Q: What does MACE-MPA-0+D3(BJ) (machine-learned potential) give for hafnium dioxide (Pmn21, #31)?
A: The formation energy from the elements is -3.77 eV per atom.
Experiment gives HfO2 (phase not stated) a formation enthalpy of -271.5 kcal/mol, or -3.924 eV/atom (298 K).

Q: What does vdW-DF-cx give for Na4AuBr3 (Cmmm, #65) (remark: without LO-TO splitting)?
A: The maximum zone-center phonon frequency (no LO-TO splitting) is 205 1/cm.

Task: estimate the r²SCAN result for Hg6S2Te3Se (P1, #1).
Answer: a-axis length 7.691 Å, lattice constant b 7.697 Å, c-axis lattice parameter 7.707 Å, theoretical density 7.700 g/cm^3 and average nearest-neighbor distance 2.650 Å

Task: estimate the optB88-vdW result for Nb2Ni4Al3Ge3 (I4/mmm, #139) (at 20 GPa).
Answer: N(E) within ~0.4 eV of EF 0.323 states/eV per atom

Q: What does vdW-DF3-opt1 give for tungsten disilicide (Fddd, #70)?
A: The N(E) within ~0.2 eV of EF is 0.333 states/eV per atom.

Task: estimate the PBEsol result for Mg2BeN2 (I4/mmm, #139) (remark: without LO-TO splitting).
Answer: maximum zone-center phonon frequency (no LO-TO splitting) 1258 1/cm

Q: What does r²SCAN give for WTaMo4 (Cmmm, #65)?
A: The calculated band-gap energy is 0.00 eV.

Task: estimate the r²SCAN result for Ag6Ga (C2/m, #12).
Answer: lowest zone-centre optic mode frequency (negative when imaginary) 56.87 1/cm

Q: What does HSE06 give for InAl5As3Sb3 (P3m1, #156)?
A: The formation energy from the elements is -0.38 eV per atom.

Task: estimate the GLLB-SC result for Ga3AlN4 (P-43m) (+0.8% uniaxial strain along [001]).
Answer: calculated smallest valence-to-conduction band gap at the same k-point 3.749 eV
When Ga3AlN4 (alloy, P63mc) is measured, the band gap is 3.95 eV (film, 106 nm, 300 K, spectroscopic ellipsometry).

Task: estimate the HSE06 result for LiO (P42/mnm) (+1.6% uniaxial strain along [100], other dimensions held).
Answer: average nearest-neighbor distance 1.698 Å, smallest first-neighbour distance of lithium 1.915 Å and longest Li–neighbour distance in the first coordination sphere 1.928 Å

Task: estimate the PET-OMat-S (machine-learned potential) result for Mn3Pt (Pm-3m, #221) (+3% biaxial strain in the (110) plane, other dimensions held).
Answer: E_strain 29.21 meV atom⁻¹ and half-trace of the in-plane stress tensor (compression negative) 9.666 GPa